Simulation summary

With DFT-PBE, we obtain for cubic C1 Co8 N1 in #225 a net magnetic moment of 1.2 μB per atom.
With DFT (r2SCAN), we obtain for a sheet of Pt1 S2 Se2 Zr1 (uniaxially strained by +4.5% along a shortest lattice vector) (remark: doubtful) an electron affinity of 5.3 eV.
With DFT (r2SCAN), we obtain for tetragonal ordered Hg0.5Cd0.5Se0.5Te0.5 in #119 a formation energy of -0.4 eV per atom.
With DFT-PBE, we obtain for trigonal Hf1 Mo1 N2 in #164 (-0.8% (11-20) biaxial strain) a density of states within about 0.2 eV of the Fermi level of 0.293 states/eV per atom, a mean Fermi velocity of 3.714 10⁵ m/s, an energy relative to the unstrained cell of 2.823 meV/atom and a mean in-plane stress, positive in tension of -5.214 GPa.
With DFT-PBEsol, we obtain for tetragonal Ca1 Sc2 Sn2 in #99 (pressurized to 8 GPa) a change in volume of -19.20 %.
With DFT-PBE, we obtain for rhombohedral C5 Ta8 in #166 a formation energy of -0.6 eV per atom.
With DFT-PBEsol, we obtain for orthorhombic ordered Sn0.7Si0.3 in #44 (-1% (001) biaxial strain) a calculated band gap of 0.0 eV.
Calculations on tetragonal Br1 La1 S4 Sc2 in #123 with DFT (r2SCAN) yield a calculated smallest direct gap of 0.980 eV.
With WC, we obtain for orthorhombic sodium niobium oxide (NaNbO3) in #38 (remark: doubtful) a hole mass (harmonic mean over directions) of 1.593 m_e.
Calculations on triclinic silicon dioxide (SiO2) in #1 (+2% (001) biaxial strain) with DFT (LDA) yield a mean electron effective mass of 1.85 electron masses. Measurements on SiO2 (amorphous) find an electron mass of 0.5 m_e (film, tunnelling effective mass, thermally grown thin oxide, Fowler-Nordheim tunnelling).
With TPSS, we obtain for CdSnSi2O6 in C2/c (+2.4% biaxial strain in the (001) plane) a calculated smallest direct gap of 2.983 eV.
Calculations on monoclinic Co2 Fe4 Ni1 Pt1 in #12 (under biaxial strain of +2% in the (001) plane, other dimensions fixed) with EAM (force field) yield an energy relative to the unstrained cell of 9.907 meV/atom and a mean in-plane stress, positive in tension of 6.495 GPa.
With mBJ, we obtain for tetragonal barium triselenide (BaSe3) in #113 (+2.25% (001) biaxial strain) a calculated smallest direct gap of 1.656 eV. When unstrained BaSe3 (P-421m) is measured, the smallest direct gap is 1.7 eV (powder, optical absorption edge).
Calculations on a sheet of S1 Se1 W1 with PBE+SOC (remark: doubtful) yield a work function of 4.9 eV.
Calculations on SnP in I4mm with PBE+D3(BJ) yield a density of states within about 0.2 eV of the Fermi level of 0.256 states/eV per atom and a mean Fermi velocity of 13.37 10⁵ m/s.
With DFT (LDA), we obtain for L12 NiPt3 (remark: without LO-TO splitting) a highest zone-center phonon frequency of 218 cm⁻¹.